{"formula": "cubic F6 Ti1 Zn1", "sg": "Fm-3m", "xc": "GLLB-SC", "calculated band gap E_g [eV]": 7.20}
{"formula": "rhombohedral Au1 P1 Sr2", "sg": "R-3m", "xc": "PET-MAD-S 1.6 (machine-learned potential)", "compression modulus [GPa]": 40}
{"formula": "Sr2CrNbO6", "sg": "C2/m", "case": "+2% uniaxial strain along [010]", "xc": "PBEsol", "remark": "not the ground state", "calculated band gap E_g [eV]": 0.39, "lab value": "unstrained Sr2CrNbO6 (Fm-3m): band gap 2.36 eV (diffuse reflectance)"}
{"formula": "hexagonal Au1 In1 Ti1", "sg": "P63/mmc", "xc": "PET-OMat-S (machine-learned potential)", "compression modulus [GPa]": 103}